First-principles data

compound  space group  functional  result  experiment
KNbF6  Fm-3m  DFT (PBE)  V/N 24.6 Å³ per atom  KNbF6 (P-4c2): volume = 16.85 Å³/atom (diffraction)
Ni2MnO6  P-31m  r2SCAN+rVV10  formation enthalpy -1.26 eV per atom  -
RbAu  Cmcm  r2SCAN meta-GGA  formation enthalpy -0.33 eV per atom  -
Fe3Al3O8  R-3m  DFT (PBE)  formation enthalpy -2.05 eV per atom  -
KAgSe  P4/nmm  HSEsol  V/N 25.2 Å³ per atom  volume = 25.84 Å³/atom (diffraction)
Li5CuS3  P3m1  HSE06 hybrid DFT  calculated lowest direct bandgap 3.31 eV  -
Co2CrSi Heusler alloy  -  DFT (PBE)  magnetization M 1.00 Bohr magnetons per atom  -
Mg3Fe2O4(OH)4  P-3m1  r2SCAN+rVV10  largest atomic magnetic moment 3.51 Bohr magnetons; magnetisation μ_0M 0.00 T; lowest energy among non-FM spin configurations, referenced to FM -284 meV per magnetic atom  -